3R-MoSSe (R3m) was studied in r2SCAN+rVV10 (remark: doubtful: it includes the strain energy of another functional's geometry), where its enthalpy of formation equals -0.89 eV/atom.

Within MACE-MPA-0 (machine-learned potential), Ti3InN4 (Pm-3m) is found to have an enthalpy of formation of -1.06 eV/atom.

Within r2SCAN0, cubic perovskite CaSnO3 (Pm-3m) (on the lattice of PbSnO3) is found to have a theoretical minimum direct band gap of 5.228 eV.

trigonal Ga7 In1 P8 (P3m1, No. 156) (+1% biaxial strain parallel to (0001)) was studied in LDA, where its length of lattice vector a equals 3.876 Å, its unit-cell edge length c equals 25.28 Å, its crystallographic density D_x equals 4.295 g/cm3, its mean distance to the closest neighbouring atom equals 2.354 Å, its minimum distance from P to its nearest neighbors equals 2.331 Å and its maximum first-shell P–neighbour separation r_max equals 2.518 Å.

orthorhombic As2 Cd1 Ga2 (Cmmm, No. 65) (at 2 GPa) was studied in r2SCAN+D3(BJ), where its length of lattice vector a equals 3.747 Å, its b-axis lattice constant equals 19.30 Å, its unit-cell edge length c equals 2.708 Å, its crystallographic density D_x equals 6.809 g/cm3, its mean distance to the closest neighbouring atom equals 2.600 Å and its minimum distance from Ga to its nearest neighbors equals 2.573 Å.

monoclinic Al1 Cs2 Ga1 S4 (C2, No. 5) (+1.2% biaxial strain parallel to (001)) was studied in MS2, where its average electron effective mass equals 0.43 m_0.

Within HSE06@PBE, rhombohedral magnesium metagermanate (R32, No. 155) (+0.8% biaxial strain parallel to (112̄0)) is found to have a theoretical band gap of 4.78 eV. Measurements on unstrained MgGeO3 (Pbca) find an optical gap of 5.68 eV (polycrystal, 295 K, diffuse reflectance).

Within PBEsol, monoclinic Al1 In4 P5 (Cm, No. 8) is found to have a minimum distance from P to its nearest neighbors of 2.369 Å and a maximum first-shell P–neighbour separation r_max of 2.555 Å.

Within PET-OMat-S (machine-learned potential), rhombohedral yttrium cobaltite (R3̄c, No. 167) is found to have a volume of 10.4 Å^3/atom.

orthorhombic As1 Ga1 In2 Sb2 (Pmn2₁, No. 31) (uniaxial strain ∥ [100]: +1.2%) was studied in r2SCAN, where its energy relative to the unstrained structure equals 0.955 meV/atom and its applied uniaxial stress (σ > 0 for tension) equals 0.819 GPa.

Within PBE, gamma-Ge3N4 (Fd-3m) is found to have a ΔE relative to P63/m of 72.99 meV/atom.

orthorhombic Pb5 S1 Se2 Te2 (Imm2, No. 44) was studied in PET-MAD-S 1.6 (machine-learned potential), where its enthalpy of formation equals -0.59 eV/atom.

Within PBE, a 2D sheet of S1 Se1 W1 (under an in-plane biaxial strain of +2%) (remark: without LO-TO splitting) is found to have a highest phonon wavenumber at q = 0 (without LO–TO splitting) of 400 cm^-1.

orthorhombic Mo2 Nb1 P4 Ta1 (Imm2, No. 44) (+1.6% biaxial strain parallel to (100)) was studied in PBE, where its length of lattice vector a equals 3.236 Å, its b-axis lattice constant equals 13.28 Å, its unit-cell edge length c equals 5.771 Å, its crystallographic density D_x equals 7.895 g/cm3, its mean distance to the closest neighbouring atom equals 2.500 Å and its minimum distance from Mo to its nearest neighbors equals 2.482 Å.

Zn3SSeTe (Cm) (-2.4% uniaxial strain along [010]) was studied in MACE-MPA-0 (machine-learned potential), where its volume equals 24.0 Å^3/atom.

Within PBE, tetragonal C1 O4 Si1 (I4̄, No. 82) (remark: without LO-TO splitting) is found to have a highest phonon wavenumber at q = 0 (without LO–TO splitting) of 1072 cm^-1.

Within PET-OMAD-S (machine-learned potential), Li2TaNbO6 (R3) (+3% shear strain between [1-100] and [11-20]) is found to have an energy relative to the unstrained structure of 2.306 meV/atom and a stress in shear of 2.337 GPa.

Within WC, cubic P4 Sc1 Y3 (Pm3̄m, No. 221) is found to have a theoretical band gap of 0.00 eV.

orthorhombic Ba2 O6 Sc1 Ta1 (Amm2, No. 38) was studied in PBEsol, where its enthalpy of formation equals -3.27 eV/atom.

tetragonal O10 Sb1 Ta3 (P4mm, No. 99) was studied in PBEsol, where its crystallographic density D_x equals 5.222 g/cm3, its mean distance to the closest neighbouring atom equals 1.904 Å, its length of lattice vector a equals 5.276 Å, its unit-cell edge length c equals 9.420 Å and its average distance from the Sb site to its 5 nearest neighbors equals 1.918 Å.

Within PBE, tetragonal Al1 As3 In2 (I4̄m2, No. 119) (-2.4% biaxial strain parallel to (110)) is found to have a length of lattice vector a of 4.262 Å, a unit-cell edge length c of 17.68 Å, a crystallographic density D_x of 4.984 g/cm3, a mean distance to the closest neighbouring atom of 2.566 Å, a minimum distance from In to its nearest neighbors of 2.635 Å and a maximum first-shell In–neighbour separation r_max of 2.645 Å.

cubic palladium (Fm3̄m, No. 225) was studied in PBEsol, where its N(E) within ~0.2 eV of E_F equals 2.053 states/eV per atom and its average electron speed at the Fermi level equals 3.063 10⁵ m/s.

Within WC, TaRuC2 (P-6) is found to have a N(E) within ~0.4 eV of E_F of 0.447 states/eV per atom.

antifluorite disodium oxide was studied in MACE-MPA-0 (machine-learned potential), where its volume equals 14.6 Å^3/atom. In the lab, it shows a volume of 14.25 Å³/atom (diffraction).

orthorhombic Al2 O8 P1 Sb1 (P222, No. 16) was studied in LDA (remark: doubtful), where its hole effective mass (harmonic mean over directions) equals 7.779 m_0.

Within PBEsol, Ni6BSi2 (P-62m) is found to have a volume of 10.0 Å^3/atom. As measured, it has a volume of 10.38 Å³/atom (diffraction).

orthorhombic O4 Ti1 W1 (Imm2, No. 44) was studied in PBE, where its N(E) within ~0.2 eV of E_F equals 0.294 states/eV per atom.

orthorhombic Ge1 Ni1 Pt1 Si1 (Pmn2₁, No. 31) was studied in PBE, where its enthalpy of formation equals -0.48 eV/atom.

Within PBEsol, trigonal Au1 In1 Se2 (P3m1, No. 156) is found to have a crystallographic density D_x of 7.071 g/cm3, a mean distance to the closest neighbouring atom of 2.579 Å, a length of lattice vector a of 4.304 Å and an average distance from the In site to its 4 nearest neighbors of 2.678 Å.

rhombohedral Au1 C2 Cs1 N2 (R3̄, No. 148) was studied in r2SCAN, where its average electron effective mass equals 0.75 m_0.

Within GW (G0W0@PBE), LiBeAs (P4/nmm) is found to have a theoretical band gap of 1.82 eV.

tetragonal Al1 Ga1 Zn1 (P4mm, No. 99) was studied in PBEsol, where its length of lattice vector a equals 2.788 Å, its unit-cell edge length c equals 6.529 Å, its crystallographic density D_x equals 5.304 g/cm3 and its mean distance to the closest neighbouring atom equals 2.672 Å.